According to PBE, Sc2PtZn [Fm-3m] (remark: doubtful: it includes the strain energy of another functional's geometry) has an E$_{f}$ of -0.82 eV atom⁻¹. According to PBEsol, InGaS3 [Cc] has a separation of the closest pair of atoms of 2.225 Å. At the PBEsol level, chalcopyrite CuGaSe$_{2}$ (110) [I$\bar{4}$2d] (slab thickness = 8.0 Å) shows a calculated smallest valence-to-conduction band gap at the same k-point of 0.972 eV. Experiment gives bulk CuGaSe2 (chalcopyrite, I-42d) a band gap of 1.7 eV (direct). At the PBEsol level, niobium at the hafnium position in a sheet of HfSeTe (x_Nb = 25%) (remark: doubtful) shows a work function of 4.93 eV. At the PBE+D3 level, the (11$\bar{2}$0) facet of InGaMgO$_{4}$ (indium gallium magnesium oxide) [R3m] (slab thickness = 6.6 Å) (remark: doubtful: it includes the strain energy of another functional's geometry) shows a specific surface energy of 1.37 J/m^2. According to PBE+D3, cadmium at the lithium position (11-fold site) in Li$_{2}$Si (lithium silicide) [R$\bar{3}$m] (1 out of 16) has a substitutional energy of 0.21 eV. According to HSE06, Cd$_{3}$SeTe$_{2}$ [Cm] has a calculated largest E$_{g}$ near the Fermi energy of 1.321 eV and a calculated electronic gap between occupied and empty levels of 1.321 eV. At the SevenNet-0+D3(BJ) (machine-learned potential) level, a sheet of brucite MgH2O2 [P-3m1] (3 layers) shows a cleavage energy of 0.51 J/m^2. At the GLLB-SC level, wurtzite AlP (11$\bar{2}$0) [P6$_{3}$mc] (slab thickness = 9.6 Å) shows a calculated smallest valence-to-conduction band gap at the same k-point of 3.345 eV. Experiment gives bulk AlP (F-43m) a smallest direct gap of 3.62 eV (experimental value from Madelung's handbook). At the PBE+D3(BJ) level, a sheet of Hf2ZrS3Se3 [Cm] (3 layers) shows a valence band maximum below the vacuum level of 5.68 eV. According to HSE06@PBE, GeHfTe$_{4}$ (110) [Cmc2$_{1}$] (slab thickness = 3.8 Å) has a calculated band gap of 1.84 eV. In experiments on bulk GeHfTe4 (Cmc21), the optical gap is 0.6 eV (assuming an indirect gap, at room temperature, from a Tauc plot of absorption). At the PBE level, Sc$_{2}$O$_{3}$ (scandium oxide) [R$\bar{3}$c] shows a calculated smallest valence-to-conduction band gap at the same k-point of 4.291 eV. In the lab, Sc2O3 (cubic, Ia-3) shows a band gap of 6.0 eV. At the LDA level, a (001) slab of TiRuSi (titanium ruthenium silicide) (slab thickness of about 7 Å, indexed in the ordered cell, Si atoms nearest the surface replaced with Al) shows an average DOS within approximately ±0.2 eV of the Fermi level of 0.849 states/eV per atom. At the MACE-MPA-0+D3(BJ) (machine-learned potential) level, AsNb$_{2}$O$_{8}$Sb [Pm] shows an average volume per atom of 15.5 Å³ per atom. At the PBEsol level, the (100) facet of AlGaN$_{2}$ (aluminum gallium nitride) [Pca2$_{1}$] (slab thickness = 5.5 Å) shows a valence band maximum below the vacuum level of 5.76 eV. According to LDA, a neutral platinum monovacancy in NiPtF$_{6}$ (nickel platinum fluoride) [R$\bar{3}$] (32-atom host supercell) has a total spin moment m$_{s}$ of the cell of 6.001 μ_B and a highest spin moment of any atom of 1.547 μ_B.